Calculated properties

Formula	Space group	experimental value	Theory	Heat of formation [eV per atom]
CuVO3	Pnma	-	r2SCAN+U	-1.7
InAsP6	R3m	-	r2SCAN+rVV10	0.0
AgMgCdAlS4	I-4	-	r2SCAN+rVV10	-1.1
MgVO2	I41/amd	-	r2SCAN+U	-2.6
Al3AsP2	P31m	-	r2SCAN+rVV10	-0.7
Ti5S8	C2/m	-	r²SCAN	-1.6
Bi3SbO8	P-1	-	r²SCAN	-1.3
Mo2Ni21B6	Fm-3m	-	r²SCAN	-0.2
Sc2AsS	R-3m	-	r²SCAN	-1.9
AcMgNi4	F-43m	-	r²SCAN	-0.1
BaZr2TaC2N2	R-3m	-	r²SCAN	-1.1
HfMn26Co27	Pm-3m	-	r²SCAN	-0.1
MgSb2O6	P-31m	MgSb2O6 (bystromite (tetragonal), P42/mnm): formation enthalpy -1743 kJ/mol, or -2.007 eV/atom (powder, 298.15 K, high-temperature oxide melt solution calorimetry)	r²SCAN	-1.9
Ba8Sr8Ca7GdTaMo7O48	P1	-	r²SCAN	-3.0
LiCu5Mg3Zn4Al4Se16	P1	-	r²SCAN	-0.9
CaZr8Mo4Sn3B20	R-3m	-	r²SCAN	-0.8
MgNi	Fd-3m	-	r²SCAN	-0.1
LaY6MoSi8O28	P1	-	r²SCAN	-3.3
ZnIn2SnAs4	I-42m	-	HSE06	-0.3
La2WN4	Aea2	-	r²SCAN	-1.4
Mg2PCl	I-42d	-	r²SCAN	-1.1
Zn5Ni24FeO30	C2/m	-	r2SCAN+U	-1.3
Cu2IBr3	Imm2	-	r²SCAN	-0.3
Mg2Zn3TeS4	P1	-	r²SCAN	-1.1